Calculated properties

MgScRhPt [F-43m] | PET-MAD-S 1.6 (machine-learned potential) | lowest ω_opt(Γ) (< 0 if imaginary): 131.4 cm^-1
TaPtGe [Pnma] | hybrid DFT (HSE06) | density of electronic states g(E) within roughly 0.4 eV on either side of the Fermi level: 0.392 states/eV per atom
TaTi2Se6 [C2/m] | rVV10 | V/N: 23 Å³/atom
Y₂SeH₄ [R3̄m] | vdW-DF-C09 | average electron effective mass: 0.52 m_0
Hf₂ZrV₃N₆ [P6̄2m] | PBEsol+DMFT | largest local d moment surviving at long times in the paramagnet: 0.148 μ_B | largest instantaneous d-electron local moment: 1.692 μ_B | quasiparticle mass enhancement 1/Z: 1.117
TaSb [P2₁3] | DFT-PBEsol | B0: 160 GPa
MnFe4Pd2Ni [P4/mmm], +2.4% uniaxial strain along [100] | DFT (LDA) | density of electronic states g(E) within roughly 0.2 eV on either side of the Fermi level: 0.856 states/eV per atom | degree of spin polarisation around EF: -42.35 % | maximum local spin moment: 3.104 μ_B
Ca₂Ag₈BiSb [P4̄m2] | MACE-MPA-0 (machine-learned potential) | formation energy from the elements: -0.2 eV atom⁻¹
L12 Ni3Fe [Pm-3m] | hybrid DFT (HSE06) | density of electronic states g(E) within roughly 0.2 eV on either side of the Fermi level: 0.172 states/eV per atom | degree of spin polarisation around EF: 29.33 % | modulus of rigidity (Hill average): 108.4 GPa | Young's modulus (Voigt–Reuss–Hill average): 271.1 GPa | C11: 274.7 GPa | C12: 134.3 GPa [experiment: C11 246 GPa (298 K), C12 153.8 GPa (rectangular parallelepiped resonance)]
VSn₂S₄Se₂ [Cm], spins ferromagnetic | DFT (LDA) | density of electronic states g(E) within roughly 0.4 eV on either side of the Fermi level: 0.474 states/eV per atom | degree of spin polarisation around EF: 34.44 % | maximum local spin moment: 0.688 μ_B
Na2InBO4 [I-4] | DFT (LDA) | formation energy from the elements: -2.1 eV atom⁻¹
L12 USn₃ | PBEsol+SOC (remark: not the ground state; doubtful) | maximum local spin moment: 0.866 μ_B
NaAg₂ScCl₆ [R3] | DFT (LDA) (remark: doubtful) | average electron effective mass: 2.55 m_0
SrBiO3 [P21/c], +3% biaxial strain in the (010) plane | WC+SOC | calculated minimum direct energy gap: 1.065 eV
YbFCl [P4/nmm], at 6 GPa | MACE-MPA-0 (machine-learned potential) | V/N: 15 Å³/atom
Hg₄SrAs₂ [R3̄m] | DFT-PBEsol | density of electronic states g(E) within roughly 0.2 eV on either side of the Fermi level: 0.298 states/eV per atom